r²SCAN+SOC predicts that orthorhombic InAl2Ga2As5 (Imm2) has a theoretical E_gap of 1.23 eV.

HSE06 gives CdGaSbS (R3m) (-0.8% biaxial strain in the (11-20) plane) a theoretical E_gap of 0.90 eV.

In experiments on KHgSb (P63/mmc), the band gap is 0.2 eV (roughly, an indirect gap, at 10 K, by angle-resolved photoemission, on a single crystal). TASK predicts that hexagonal KHgSb (P6_3/mmc) has a theoretical E_gap of 0.00 eV.

rev-vdW-DF2 gives Fr2K2Br3Cl (Pm) a theoretical E_gap of 3.85 eV.

HSE06 gives Y2In2Se (C2/m) a theoretical E_gap of 0.00 eV.

HSE06 predicts that Ga4P3Bi (P-43m) has a theoretical E_gap of 0.66 eV.

Measurements on Al0.5In0.5N (alloy, wurtzite, P63mc) find an optical gap of 2.56 eV (film, sputtered on sapphire, degenerate n-type 10^20-10^21 cm-3, Burstein-Moss shifted). vdW-DF-cx predicts that tetragonal InAlN2 (I-42d) (-0.5% uniaxial strain along [001]) has a theoretical E_gap of 1.45 eV.

HISS gives V7Re (I4/mmm) a theoretical E_gap of 0.00 eV.